Simulation summary

When As substituting for Se in BiSbSeTe2 (space group R3m) (25% As) is calculated with PBE+D3(BJ), the a-axis length is 4.214 Å, the c-axis length is 29.42 Å, the average bond length at the dopant site (6 nearest neighbors) is 2.978 Å and the volume change per atom is -1.791 %.
We ran r2SCAN on Ti4Co4SbAs3 (space group P-43m) and found that its a-axis length is 5.643 Å.
When rhombohedral GeSe is calculated with rev-vdW-DF2, the a-axis length is 3.962 Å and the c-axis length is 10.19 Å. When it is measured, c = 10.01 Å (powder XRD).
We ran r2SCAN on ordered Sn0.5Ge0.5 (space group #44) and found that its a-axis length is 4.324 Å, its b is 4.331 Å and its c-axis length is 30.83 Å.